compound & symmetry & case & method & remark & result & expt. \\
\hline
Ni$_5$Al & - & slab cut parallel to the (010) plane, ≈11-Å-thick layer, film plane {110} in the underlying cubic frame & HSE06 hybrid DFT & - & density of electronic states g(E) within roughly 0.2 eV on either side of the Fermi level 0.265 states/eV per atom; spin polarization near E$_F$ -31.64 %; largest single-site spin moment (m$_{max}$) 0.832 Bohr magnetons & - \\
Na$_3$Ca$_2$TaO$_6$ & Fddd & - & r²SCAN+rVV10 & - & ΔH$_f$ -2.81 eV per atom & - \\
C$_4$N$_2$H$_{12}$Br & P2$_1$/c & - & DFT (PBEsol) & - & K$_0$ 10 GPa & - \\
Ir$_2$PdNi & R-3m & - & r2SCAN meta-GGA & - & unit-cell parameter a 2.703 Å; cell parameter along the c axis 25.77 Å; theoretical density 16.79 g/cm³; avg. NN distance r$_{NN}$ 2.578 Å; min. internuclear distance 2.537 Å & - \\
strontium mononitride & C2/m & - & DFT (PBEsol) & - & ΔH$_f$ -0.62 eV per atom & - \\
(100)-oriented Au$_4$InSnSb$_2$ surface & I4/mmm & slab thickness = 8.5 Å & DFT (PBEsol) & - & work function φ 4.44 eV & - \\
Ti$_6$MnP$_2$ & P-62m & - & PET-OMat-S (machine-learned potential) & without LO-TO splitting & highest optical phonon frequency at Γ 341 cm^-1 & - \\
(100)-oriented Ni$_2$MnGa surface & I4/mmm & slab thickness = 5.6 Å & DFT (PBEsol) & - & density of electronic states g(E) within roughly 0.2 eV on either side of the Fermi level 0.660 states/eV per atom; spin polarization near E$_F$ -33.51 %; largest single-site spin moment (m$_{max}$) 3.678 Bohr magnetons & - \\
YScPd$_4$Sn$_2$ & R-3m & - & DFT (PBEsol) & - & stiffness matrix element C33 135.6 GPa; stiffness matrix element C44 31.52 GPa; ν (Hill average) 0.380; longitudinal wave velocity of the polycrystalline aggregate 4.260 km s⁻¹; S-wave velocity of the polycrystalline material 1.875 km s⁻¹; Debye temperature Θ$_D$ from the average sound velocity 240.5 K & - \\
La2PdAu3Ge4 & P4mm & Pt substituting for Au (5-fold site), 1 in 12 & r²SCAN+SOC & - & density of electronic states g(E) within roughly 0.4 eV on either side of the Fermi level 0.366 states/eV per atom & - \\
Ti$_4$Hf$_3$C$_3$N$_4$ & I4mm & O-on-N substitution (site 2 of 4), dopant: O, 25% & M11-L & - & density of electronic states g(E) within roughly 0.4 eV on either side of the Fermi level 0.385 states/eV per atom & - \\
Y8Cu5AuZn2 & I4/mmm & - & HISS & - & density of electronic states g(E) within roughly 0.4 eV on either side of the Fermi level 0.523 states/eV per atom & - \\
WC-type ruthenium monoboride & - & - & r2SCAN meta-GGA & - & unit-cell parameter a 2.860 Å; cell parameter along the c axis 2.847 Å & a = 2.851, c = 2.855 Å (experimental value quoted from the source's ref. 10) \\
(0001)-oriented Mg$_8$ScPt$_6$ surface & R-3 & slab thickness = 10.8 Å & optB88-vdW & doubtful: it includes the strain energy of another functional's geometry & surface energy 0.99 J/m^2 & - \\
BeZnSi2As4 & I-4 & - & HSE06 hybrid DFT & doubtful & conduction-band effective mass 0.39 m_e & - \\
Co2Pd & P-62m & - & PBEsol+DMFT & - & maximum long-time d-shell magnetic moment in the paramagnetic phase 1.346 Bohr magnetons; largest instantaneous d-shell moment m$_{inst}$ 1.808 Bohr magnetons & - \\